{"compound": "Al1 Ir4 Nb2 Ti1", "space_group": "R-3m, No. 166", "method": "DFT (PBEsol)", "calculated band gap [eV]": 0.00}
{"compound": "In3PAs2", "space_group": "Pm", "system": "Pm order with 50% unlike pairs", "method": "DFT (r2SCAN)", "volume [Å³/atom]": 27.5}
{"compound": "Ga2 N1 Ti6", "space_group": "Fm-3m, No. 225", "method": "DFT (r2SCAN)", "energy of formation [eV/atom]": -0.75}
{"compound": "Ni3Si", "space_group": "Fm-3m", "method": "DFT (PBEsol)", "density [g/cm³]": 8.072, "mean distance to the nearest neighbour [Å]": 2.389, "lattice constant a [Å]": 5.518, "mean distance from the Ni site to its 8 nearest neighbours [Å]": 2.389, "measured": "Ni3Si (cubic, Pm-3m): density = 7.9 g/cm³"}
{"compound": "Ag1 Ge1 In1 Te4 Zn1", "space_group": "I-4, No. 82", "method": "PET-OMAD-S (machine-learned potential)", "remark": "without LO-TO splitting", "top optical phonon [cm-1]": 174}
{"compound": "C1 Na1", "space_group": "Immm, No. 71", "method": "DFT (r2SCAN)", "density [g/cm³]": 1.657, "mean distance to the nearest neighbour [Å]": 1.921, "lattice constant a [Å]": 4.118, "lattice constant b [Å]": 5.397, "lattice constant c [Å]": 6.315, "shortest distance from Na to another atom [Å]": 2.587, "measured": "a = 4.189 Å (powder, diffraction, on the paper's own axes); C1 Na1 (I41/acd): density = 1.575 g/cm³ (288 K)"}
{"compound": "C1 Se2", "space_group": "Pa-3, No. 205", "method": "r²SCAN+D3(BJ)", "energy relative to the P42/mnm structure [meV/atom]": -15.37}
{"compound": "Hg1 O7 V2 Zn1", "space_group": "C2, No. 5", "system": "C2-ordered, unlike-pair fraction 33%", "method": "DFT (r2SCAN)", "density [g/cm³]": 5.305, "mean distance to the nearest neighbour [Å]": 1.783, "lattice constant a [Å]": 10.20, "lattice constant b [Å]": 9.011, "lattice constant c [Å]": 7.121, "β of the conventional cell [°]": 113.4}
{"compound": "Mo3 S2 Te6 W1", "space_group": "Imm2, No. 44", "method": "r²SCAN+rVV10", "energy of formation [eV/atom]": -0.40}
{"compound": "C4H12CdI2N4O4", "space_group": "Fdd2", "method": "DD-r²SCANH", "calculated smallest direct gap [eV]": 6.545}
{"compound": "C₄H₆O₂", "space_group": "Fdd2, No. 43", "system": "pressure: 2 GPa", "method": "HSE06+BSE", "remark": "doubtful: the result may have an error that comes from the set-up or the analysis", "energy of the lowest bright exciton [eV]": 5.396}
{"compound": "Xe", "space_group": "P6₃/mmc, No. 194", "method": "r²SCAN+D4+SOC", "energy relative to the fcc structure [meV/atom]": 0.00}
{"compound": "Dy1 Gd1 Ni2", "space_group": "Pm, No. 6", "method": "PBE+U", "lattice constant a [Å]": 5.462, "lattice constant b [Å]": 4.178, "lattice constant c [Å]": 10.72, "β of the conventional cell [°]": 97.20}
{"compound": "B11 TiAg", "space_group": "P4/nmm, No. 129", "system": "uniaxial [110] strain of -0.8%", "method": "DFT (LDA)", "remark": "doubtful", "mean Fermi velocity [10⁵ m/s]": 3.332}
{"compound": "Nb1 Ta1 V5", "space_group": "P-1, No. 2", "system": "pressure: 5 GPa", "method": "DFT (PBEsol)", "density of states within about 0.4 eV of the Fermi level [states/eV per atom]": 1.444}
{"compound": "Nb3Mo2Al", "space_group": "P4/mmm", "method": "hybrid DFT (HSE06)", "calculated band gap [eV]": 0.00}
{"compound": "AmOI", "system": "sheet", "method": "DFT (r2SCAN)", "remark": "doubtful", "work function [eV]": 5.71}
{"compound": "Sb3 Sc1 Se4 Te2", "space_group": "Cm, No. 8", "method": "rev-vdW-DF2", "calculated band gap [eV]": 0.40}
{"compound": "Al1 Pb3 Pd2", "space_group": "Fmm2, No. 42", "method": "DFT (PBEsol)", "density of states within about 0.2 eV of the Fermi level [states/eV per atom]": 0.389, "shear modulus (Hill average) [GPa]": 27.22, "Young's modulus (Hill average) [GPa]": 73.54, "Poisson's ratio (Hill average)": 0.351, "longitudinal speed of sound in a polycrystal [km/s]": 3.247, "transverse speed of sound in a polycrystal [km/s]": 1.556}
{"compound": "Li1 Pt2 Zr1", "space_group": "P4/mmm, No. 123", "method": "DFT (LDA)", "energy of formation [eV/atom]": -0.88}
{"compound": "Pb1 Se1", "space_group": "R3m, No. 160", "method": "PET-MAD-S 1.6 (machine-learned potential)", "volume [Å³/atom]": 35.5, "measured": "Pb1 Se1 (Fm-3m): volume = 28.67 Å³/atom (298 K, diffraction)"}
{"compound": "PtMo2Se2Te4", "space_group": "P-6m2", "system": "+1% biaxial strain in the (0001) plane", "method": "PBEsol+DMFT", "largest lasting moment of a d shell in the paramagnet [μB]": 0.000, "largest instantaneous moment of a d shell [μB]": 1.795, "mass enhancement of the quasiparticles": 1.014}
{"compound": "AgInTe2", "space_group": "Amm2", "method": "DFT (r2SCAN)", "density [g/cm³]": 5.788, "mean distance to the nearest neighbour [Å]": 2.777, "lattice constant a [Å]": 9.219, "lattice constant b [Å]": 9.174, "lattice constant c [Å]": 12.97, "measured": "AgInTe2 (chalcopyrite, I-42d): density = 6.12 g/cm³ (X-ray)"}
{"compound": "Mo3 Re1 S6 Te2", "space_group": "Imm2, No. 44", "system": "biaxially strained by -1.5% in the (010) plane", "method": "r²SCAN+D3(BJ)", "volume [Å³/atom]": 19.2}